DFT results

crystal  space group  system  functional  mean atomic volume [Å³/atom]  experimental value
rock-salt TeYb  -  -  r²SCAN  30.9  volume = 32.31 Å³/atom (diffraction)
Cd2AsCl  P3m1  -  PBE+D3(BJ)  29.3  -
Sc2V2GeSi  P4mm  -  PET-OMat-S (machine-learned potential)  16.9  -
trigonal BiGa<sub>2</sub>N<sub>3</sub>  No. 156  -  LDA  13.8  -
tetragonal Cd<sub>2</sub>Se<sub>3</sub>Sn<sub>2</sub>Te  No. 123  -  PET-OMAD-S (machine-learned potential)  25.4  -
rhombohedral BiAlO3  R3c  -  PBEsol  11.0  -
monoclinic MgO<sub>6</sub>Zn<sub>5</sub>  No. 8  -1% uniaxial strain along [100]  rigid-ion Morse (force field)  11.7  -
tetragonal GeHf<sub>2</sub>O<sub>8</sub>Si  No. 82  -1.5% uniaxial strain along [100]  PBEsol  9.9  -
monoclinic AlN<sub>4</sub>Sc<sub>2</sub>Y  No. 10  -  PBEsol  11.5  -
tetragonal ordered Sn<sub>0.75</sub>Ge<sub>0.25</sub>O<sub>2</sub>  No. 121  at 10 GPa  rigid-ion Morse (force field)  10.6  -
trigonal S  No. 152  -  PET-OMat-S+D3(BJ) (machine-learned potential)  23.0  S (Fddd): volume = 25.52 Å³/atom (diffraction)
monoclinic HfMoO<sub>5</sub>  No. 6  +1.5% biaxial strain in the (001) plane  PBE  14.3  -
hexagonal CO<sub>2</sub>  No. 194  -  LDA  10.5  CO2 (Pa-3): volume = 14.82 Å³/atom (150 K, diffraction)
VS2  P-3m1  +2.4% biaxial strain in the (0001) plane  PBE+D3(BJ)  16.5  -
trigonal ordered HgS<sub>0.5</sub>Se<sub>0.5</sub>  No. 156  -  SevenNet-l3i5 (machine-learned potential)  29.0  -
chalcopyrite AgGaS2  I-42d  +3% biaxial strain in the (001) plane  PBE+D3  21.5  unstrained AgGaS2 (I-42d): volume = 21.15 Å³/atom (diffraction)
TiSnP2I2  Pm  -  PBE+D3(BJ)  25.6  -
orthorhombic ordered Al<sub>0.25</sub>In<sub>0.75</sub>N  No. 25  -  LDA  13.9  -
trigonal Mn<sub>2</sub>V  No. 164  -  PET-OMat-S (machine-learned potential)  11.7  -
orthorhombic CrNaO<sub>4</sub>Rh  No. 74  -  PBE+U  12.0  -
monoclinic AgBiCl<sub>4</sub>  No. 12  -  PBE+D3(BJ)  27.5  -
orthorhombic InO<sub>3</sub>PdRb  No. 44  -  PBEsol  14.2  -
InYAl2N4  Cm  -  PET-OMAD-S (machine-learned potential)  13.5  -
tetragonal O<sub>6</sub>RuSr<sub>2</sub>Ti  No. 87  +0.5% biaxial strain in the (001) plane  MACE-MPA-0 (machine-learned potential)  12.5  -